Simulation summary

Compound  Symmetry  Method  Volume per atom [Å³ per atom]  experiment
ordered Cs0.5Rb0.5CdAlTe3  C2/c  r²SCAN  38.1  -
SnY  Cmcm  r²SCAN  27.5  -
AlCuS2  Pmc2_1  HSE06  18.7  AlCuS2 (I-42d): volume 18.38 Å³/atom (diffraction)
NiCoFeMnB4  Pmm2  r²SCAN  8.0  -
RhNbTa2  Fm-3m  revTPSS  16.4  -
NiAcGe2Si  I4mm  r²SCAN  19.1  -
Sn3AlSr2  R3m  r²SCAN  32.4  -
CdKBSe3  Cc  r²SCAN+rVV10  25.9  -
HfSc2Se6  P-31m  r²SCAN+rVV10  24.6  -
Sr4V2O4(Se2O5)(SeO3)4  Fdd2  r²SCAN  15.0  volume 14.90 Å³/atom (296 K, diffraction)
V2Cu5NaS8  P-42m  r²SCAN  22.0  -
Zn2CdSb3  Pbca  r²SCAN  26.0  -
HgAsO2  P2_1/c  r²SCAN+rVV10  18.5  -
Cu2Ge3O8  C2/m  r²SCAN+U  10.3  -
Sn2Nb5Sc  P-4m2  PBEsol  18.7  -
OsW2C  R-3m  PBEsol  12.8  -
Ho8Bi3O8Te  C2/m  r²SCAN  19.5  -
PrNaS2  P4/mmm  r²SCAN+rVV10  23.9  -
TaCuSr2O6  I4/m  r²SCAN+U  12.5  -
B1 InSb  -  r²SCAN+rVV10  27.7  InSb (F-43m): volume 33.98 Å³/atom (diffraction)
Mo6CaS8  R-3  r²SCAN  18.7  -
PdTbAs  P6_3mc  r²SCAN  19.9  -
ordered Mg0.5Cd0.5CN2  R-3m  HSE06  12.2  -
HgBe4TeSe3  R3m  r²SCAN  19.8  -
RhInO3  Pnma  revTPSS  11.1  -
Ti3SiN2  P6_3/mmc  r²SCAN  11.3  -
TiSiO4  Cmmm  r²SCAN  9.1  -
Sm3Ni6Sb5  P-6  r²SCAN+rVV10  19.7  -
Cd3Ag6Sb4Se9S3  R3  r²SCAN  24.8  -
KNaSb2O6  R-3  r²SCAN  14.2  -
AlAu2CoO4  P-3m1  r²SCAN  11.0  -
SnNa4P6O18  P1  r²SCAN+rVV10  13.6  -